Calculated properties

We ran PET-OMAD-S (machine-learned potential) on ordered Ba₀.₇₅Sr₀.₂₅ (No. 225) and found that its mean atomic volume is 56.2 Å³/atom. When ordered Si₀.₅Ge₀.₂₅Sn₀.₂₅ (No. 115) (under biaxial strain of -1.5% in the (001) plane) is calculated with PET-OMat-S (machine-learned potential), the mean atomic volume is 24.4 Å³/atom. When W₃Ag (No. 221) is calculated with DFT-PBEsol, the mean atomic volume is 15.6 Å³/atom. When InGa₂As₃ (No. 119) is calculated with PET-OMAD-S (machine-learned potential), the mean atomic volume is 24.5 Å³/atom. When alpha-gallium nitride (at p = 8 GPa) is calculated with DFT (LDA), the mean atomic volume is 10.8 Å³/atom. As measured, GaN (P63mc) at ambient pressure has a volume of 11.52 Å³/atom (diffraction). We ran DFT (LDA) on TiSiC₂ (No. 156) and found that its mean atomic volume is 11.3 Å³/atom. We ran PBE+D3(BJ) on antifluorite sodium sulfide (at p = 6 GPa) and found that its mean atomic volume is 19.3 Å³/atom. When Na2S (Fm-3m) at ambient pressure is measured, the volume is 23.39 Å³/atom (diffraction). When 3C-SiC (F-43m) (at 15 GPa) is calculated with DFT-PBE, the mean atomic volume is 10.0 Å³/atom. In experiments on SiC (F-43m) at ambient pressure, the volume is 10.35 Å³/atom (diffraction). When NiAs-type NiTe (P63/mmc) is calculated with RPBE, the mean atomic volume is 19.1 Å³/atom. When it is measured, the volume is 18.15 Å³/atom (diffraction). We ran DFT-PBEsol on Cs₃RbPd₂C₄ (No. 8) and found that its mean atomic volume is 27.8 Å³/atom. When trigonal magnesium bismuthide is calculated with DFT-PBE, the mean atomic volume is 28.5 Å³/atom. When L12 YIn₃ is calculated with DFT-PBE, the mean atomic volume is 25.1 Å³/atom. In the lab, YIn3 (Pm-3m) shows a volume of 24.33 Å³/atom (diffraction). We ran DFT-PBEsol on HfNbGe₂ (No. 123) and found that its mean atomic volume is 18.4 Å³/atom. When body-centered cubic lithium is calculated with DFT-r2SCAN, the mean atomic volume is 21.2 Å³/atom. Measurements on it find a volume of 21.61 Å³/atom (293 K, diffraction). When MgPbS₂ (No. 123) is calculated with MACE-MPA-0 (machine-learned potential), the mean atomic volume is 23.3 Å³/atom. We ran DFT-PBEsol on TiTaC2 (I41/amd) and found that its mean atomic volume is 10.4 Å³/atom. We ran PET-MAD-S 1.6 (machine-learned potential) on ordered ZnS₀.₅Te₀.₅ (No. 160) (-1.5% uniaxial deformation along [0001]) and found that its mean atomic volume is 23.8 Å³/atom. When NiCu₂Al (No. 216) is calculated with WC, the mean atomic volume is 11.6 Å³/atom. We ran AM05 on CsCl-type rhodium aluminide (at p = 3 GPa) and found that its mean atomic volume is 12.9 Å³/atom. We ran DFT-r2SCAN on rock-salt sodium chloride and found that its mean atomic volume is 21.8 Å³/atom. As measured, it has a volume of 22.43 Å³/atom (298 K, diffraction). When aurostibite (gold diantimonide) (at p = 8 GPa) is calculated with DFT-r2SCAN, the mean atomic volume is 23.5 Å³/atom. Experimentally, AuSb2 (Pa-3) at ambient pressure has a volume of 24.60 Å³/atom (diffraction). When wurtzite MgO (P63mc) is calculated with DFT (LDA), the mean atomic volume is 11.4 Å³/atom. Experiment gives MgO (Fm-3m) a volume of 9.33 Å³/atom (298 K, diffraction). When ordered Ga₀.₅Al₀.₅N (No. 123) (-0.75% uniaxial deformation along [110]) is calculated with PET-OMat-S (machine-learned potential), the mean atomic volume is 9.1 Å³/atom. When zinc-blende boron arsenide is calculated with DFT-PBEsol, the mean atomic volume is 13.6 Å³/atom. Experimentally, it has a volume of 13.63 Å³/atom (diffraction).